Q: What does GGA-PBEsol give for Ga4Sb3As (space group P3m1) (remark: without LO-TO splitting)?
A: The maximum zone-center phonon frequency (no LO-TO splitting) is 246 cm-1.

Q: What does r²SCAN give for Sr$_2$SiGeO$_6$ (space group P2$_1$) (remark: without LO-TO splitting)?
A: The maximum zone-center phonon frequency (no LO-TO splitting) is 1030 cm-1.

Q: What does HSE give for CdAu$_2$Zr$_3$ (space group P4/mmm) (remark: without LO-TO splitting)?
A: The maximum zone-center phonon frequency (no LO-TO splitting) is 170 cm-1.

Task: estimate the SevenNet-l3i5 (machine-learned potential) result for FeMo$_2$ (space group P$\bar{3}$m1) (at 2.5 gigapascals) (remark: without LO-TO splitting).
Answer: maximum zone-center phonon frequency (no LO-TO splitting) 285 cm-1

Task: estimate the HISS result for Sn$_2$ZnLa (space group P4/nmm) (remark: without LO-TO splitting).
Answer: maximum zone-center phonon frequency (no LO-TO splitting) 174 cm-1

Q: What does EAM (force field) give for WMo2Pt (space group Ama2) (remark: without LO-TO splitting)?
A: The maximum zone-center phonon frequency (no LO-TO splitting) is 338 cm-1.

Q: What does r²SCAN give for beta-PtO2 (space group Pnnm) (-4.5% uniaxial strain along [001], other dimensions held) (remark: without LO-TO splitting)?
A: The maximum zone-center phonon frequency (no LO-TO splitting) is 744 cm-1.
As measured, unstrained PtO2 (α, P-3m1) has a highest zone-centre phonon of 560 cm⁻¹ (Eg, highest of Raman-active modes only, Raman scattering).

Q: What does GGA-PBEsol give for SiGe (space group I2$_1$2$_1$2$_1$) (remark: without LO-TO splitting)?
A: The maximum zone-center phonon frequency (no LO-TO splitting) is 472 cm-1.
Experimentally, Si0.5Ge0.5 (diamond-type random alloy, Fd-3m) has a highest zone-centre phonon of 490 cm⁻¹ (film, 300 K, Raman scattering).

Task: estimate the rigid-ion Morse (force field) result for cubic SnO$_2$ (space group Pa$\bar{3}$) (remark: without LO-TO splitting).
Answer: maximum zone-center phonon frequency (no LO-TO splitting) 774 cm-1
Experiment gives SnO2 (rutile, P42/mnm) a highest zone-centre phonon of 782 cm⁻¹ (single crystal, B2g, Raman active).

Q: What does r²SCAN give for NaO$_2$Cl (space group Cmcm) (remark: without LO-TO splitting)?
A: The maximum zone-center phonon frequency (no LO-TO splitting) is 830 cm-1.

Task: estimate the PET-OMAD-S (machine-learned potential) result for Ga$_2$Au$_2$ScBa (space group P$\bar{3}$m1) (remark: without LO-TO splitting).
Answer: maximum zone-center phonon frequency (no LO-TO splitting) 207 cm-1

Task: estimate the GGA-PBEsol result for GaTaHf (space group Fmmm) (remark: without LO-TO splitting).
Answer: maximum zone-center phonon frequency (no LO-TO splitting) 273 cm-1